DFT results

When In5N4 (space group R-3m) is calculated with rVV10, the volume per atom is 15.0 Å^3/atom.
We ran r²SCAN on InLiK<sub>2</sub>Br<sub>2</sub>Cl<sub>4</sub> (space group #1) and found that its volume per atom is 32.9 Å^3/atom.
We ran HSE on Ga<sub>2</sub>K<sub>2</sub>GeO<sub>6</sub> (space group #12) (under 9 GPa pressure) and found that its volume per atom is 11.8 Å^3/atom.
When Mg<sub>4</sub>Hg<sub>2</sub>S<sub>3</sub>Se<sub>3</sub> (space group #156) is calculated with SevenNet-0 (machine-learned potential), the volume per atom is 26.4 Å^3/atom.
We ran r²SCAN on Mg<sub>5</sub>S<sub>4</sub>Se (space group #139) and found that its volume per atom is 18.2 Å^3/atom.
We ran DFT-LDA on Ca3NF3 (space group P21/m) and found that its volume per atom is 14.5 Å^3/atom.
We ran r²SCAN on NiRhCoAl (space group #47) (remark: doubtful) and found that its volume per atom is 12.3 Å^3/atom.
We ran DFT-LDA on GaAlTe<sub>2</sub> (space group #8) and found that its volume per atom is 29.6 Å^3/atom.
When AgPt<sub>2</sub>Mg<sub>3</sub> (space group #123) is calculated with SevenNet-l3i5 (machine-learned potential), the volume per atom is 16.8 Å^3/atom.
We ran rev-vdW-DF2 on HfSnTe4 (space group #12) and found that its volume per atom is 32.7 Å^3/atom.
When Sc<sub>2</sub>SbAs (space group #166) is calculated with PET-OMAD-S (machine-learned potential), the volume per atom is 22.0 Å^3/atom.
We ran PET-OMat-S (machine-learned potential) on MgO (space group Fm-3m) (+1.5% uniaxial strain along [111]) and found that its volume per atom is 9.7 Å^3/atom. When unstrained MgO (Fm-3m) is measured, the volume is 9.35 Å³/atom (300 K, diffraction).
When cadmium(II) oxide (CdO) (space group #156) is calculated with PET-MAD-S 1.6 (machine-learned potential), the volume per atom is 16.2 Å^3/atom. Experiment gives CdO (Fm-3m) a volume of 12.94 Å³/atom (diffraction).
When AlGa3Te6 (space group P1) is calculated with GGA-PBEsol, the volume per atom is 30.8 Å^3/atom.
When Zn<sub>2</sub>Hg<sub>3</sub>CdS<sub>6</sub> (space group #156) is calculated with PET-MAD-S 1.6 (machine-learned potential), the volume per atom is 23.7 Å^3/atom.
We ran HSE on Zn<sub>4</sub>Mg<sub>2</sub>Se<sub>4</sub>STe (space group #1) and found that its volume per atom is 24.6 Å^3/atom.
We ran SG4 on Cd<sub>2</sub>SnSiBi<sub>4</sub> (space group #121) and found that its volume per atom is 35.2 Å^3/atom.
When B<sub>3</sub>P<sub>2</sub>Sb (space group #44) (under 4 GPa pressure) is calculated with AM05, the volume per atom is 13.3 Å^3/atom.
We ran Stillinger-Weber (force field) on HgCd<sub>2</sub>Se<sub>3</sub> (space group #9) (under biaxial strain of -1.5% in the (001) plane) and found that its volume per atom is 27.3 Å^3/atom.
When Cd<sub>2</sub>MgS<sub>2</sub>Se (space group #44) (under 3 GPa pressure) is calculated with PET-MAD-S 1.6+D3(BJ) (machine-learned potential), the volume per atom is 24.0 Å^3/atom.
We ran HSE on V3Cu (space group Cmmm) (at 10 GPa) and found that its volume per atom is 12.1 Å^3/atom.
When V<sub>2</sub>ZnN<sub>4</sub> (space group #227) is calculated with MACE-MPA-0 (machine-learned potential), the volume per atom is 10.2 Å^3/atom.
We ran GGA-PBEsol on GaMgTlCl<sub>6</sub> (space group #149) and found that its volume per atom is 27.0 Å^3/atom.
When Au<sub>4</sub>Mg<sub>2</sub>Se<sub>5</sub>S<sub>3</sub> (space group #1) is calculated with HSE, the volume per atom is 21.2 Å^3/atom.
When MoPt3Cu2 (space group P4/mmm) is calculated with GGA-PBEsol, the volume per atom is 13.8 Å^3/atom.
We ran r2SCAN+rVV10+SOC on Sn<sub>2</sub>S<sub>2</sub>SeTe (space group #156) and found that its volume per atom is 26.1 Å^3/atom.
When GaAl3P2Sb2 (space group P-4m2) is calculated with GGA-PBEsol, the volume per atom is 24.4 Å^3/atom.
When TiBi<sub>2</sub>CaO<sub>6</sub> (space group #146) is calculated with GGA-PBEsol, the volume per atom is 13.8 Å^3/atom.
We ran DFT-LDA on Cd3Sn3S4Se2 (space group P3m1) and found that its volume per atom is 21.9 Å^3/atom.
We ran DFT-LDA on Bi$_2$K$_2$PbSn (space group P3m1, trigonal) and found that its volume per atom is 36.2 Å^3/atom.
When NiCuLaGe<sub>2</sub> (space group #119) is calculated with r2SCAN+rVV10, the volume per atom is 17.5 Å^3/atom.
We ran r2SCAN+rVV10 on RuGe2 (space group C2/m) (-0.5% uniaxial strain along [100]) and found that its volume per atom is 15.4 Å^3/atom.